Simulation summary

Q: What does PET-OMAD-S (machine-learned potential) give for CaHfTa2O8 (P2) (-1.6% uniaxial strain along [001])?
A: The energy relative to the unstrained cell is 1.864 meV/atom and the uniaxial stress, positive in tension is -3.031 GPa.

Task: estimate the r2SCAN meta-GGA result for Ba2ZrTiO6 (P4/mmm) (-1.5% uniaxial strain along [110]).
Answer: mean transverse strain 0.365 %

Q: What does HSE06@PBE give for Ga5AlAs6 (P3m1) (-1.2% biaxial strain in the (0001) plane)?
A: The calculated band gap is 1.5 eV.

Task: estimate the rev-vdW-DF2 result for boron nitride (BN) (Fmm2).
Answer: volume 9 Å³/atom
Experiment gives BN (F-43m) a volume of 5.91 Å³/atom (diffraction).